First-principles data

Ni5Ag in Cmmm, on the lattice of Ni5In
functional: r2SCAN-L
calculated bandgap energy: 0.00 eV

tetragonal Ga3BP4 in No. 115, (001)-plane biaxial strain: +0.75%
functional: QSGW
calculated bandgap energy: 1.70 eV

VSe in P-6m2
functional: PBEsol+DMFT
calculated bandgap energy: 0.00 eV

rhombohedral NaIrS2 in No. 160
functional: BLYP
calculated bandgap energy: 0.89 eV

Bi2MoO6 in I-42m
functional: B1WC
calculated bandgap energy: 3.94 eV
measured: Bi2MoO6 (orthorhombic gamma phase (Aurivillius), Pca21): band gap = 2.73 eV (powder, UV-Vis diffuse reflectance)

zinc-blende MgSe in F-43m, -2.25% biaxial strain in the (110) plane
functional: DFT-PBEsol
calculated bandgap energy: 2.46 eV
measured: unstrained MgSe (zinc blende, F-43m): band gap = 4.05 eV (300 K)

Hg3Pb2Se5 in R3m
functional: r2SCANh
calculated bandgap energy: 0.64 eV

rhombohedral Au3TeSe3Br in No. 160
functional: DFT-PBEsol
remark: doubtful: it relaxed to a cell whose proportions differ from the given one's by over 8%
calculated bandgap energy: 0.40 eV

orthorhombic AuPdSn in No. 31, in the unit cell of AuInSn
functional: DFT-HSE06
calculated bandgap energy: 0.00 eV

orthorhombic SO2 in No. 41
functional: evGW0@r2SCAN
calculated bandgap energy: 6.77 eV

rhombohedral Sc2In2GaN5 in No. 166
functional: GW (G0W0@r2SCAN)
calculated bandgap energy: 2.57 eV

C15 NbCr2, +1.6% uniaxial strain parallel to [001]
functional: HISS+SOC
calculated bandgap energy: 0.00 eV